Computed values

DFT (PBEsol) gives TiZrTaV in Pmm2, orthorhombic a ΔEf of 0.14 eV/atom. DFT (PBE) predicts that SrAu5 in P6/mmm, hexagonal (remark: without LO-TO splitting) has a maximum zone-center phonon frequency (no LO-TO splitting) of 166 cm-1. DFT (PBEsol) gives ordered NaTa0.5Nb0.5O3 in R-3, rhombohedral a computed E_gap of 2.30 eV. DFT (PBEsol) predicts that CrSe in F-43m, cubic has a magnetic moment of 2.00 Bohr magnetons per atom. PET-OMat-S (machine-learned potential) gives GaTaO4 in Cmc21, orthorhombic a V/N of 13.0 A^3/atom. WC gives a sheet of GeSe a VBM depth below vacuum of 4.60 eV. MACE-MPA-0 (machine-learned potential) predicts that Ta2W2NbC5 in C2, monoclinic (8 GPa) has a V/N of 10.9 A^3/atom. DFT (PBEsol) predicts that FeCo2Ni in Cmmm, orthorhombic (biaxially strained by -1.5% in the (001) plane) has a density of states N(E) averaged over approximately EF ± 0.2 eV of 0.937 states/eV per atom, an average vF of 2.913 10⁵ m/s, a degree of spin polarisation around EF of -68.05 % and a highest spin magnetic moment among all atomic sites of 2.580 μB. DFT (PBEsol) predicts that Pt in Fm-3m, cubic has a density of states N(E) averaged over approximately EF ± 0.2 eV of 1.787 states/eV per atom, an average vF of 4.305 10⁵ m/s and a m.p. of 1830 K. Experiment gives it a melting point of 2042 K (CRC Handbook value). MEAM (force field) predicts that hcp Fe in P63/mmc, hexagonal ((0001) plane strained biaxially by +1.5%, remaining dimensions unchanged) has a total energy per atom referenced to zero strain of 6.153 meV per atom and an avg. in-plane stress (+ = tension) of 5.339 GPa. LDA (VWN) gives Gd3CSb in Pm-3m, cubic (+6.75% shear, axes [110] and [001]) (remark: doubtful) a density of states N(E) averaged over approximately EF ± 0.2 eV of 1.038 states/eV per atom and a degree of spin polarisation around EF of -38.52 %. DFT (PBE) gives KTaO3 in Pm-3m (remark: without LO-TO splitting) a maximum zone-center phonon frequency (no LO-TO splitting) of 506 cm-1. Measurements on it find a highest zone-centre phonon of 546 cm⁻¹ (single crystal, 300 K, hyper-Raman scattering).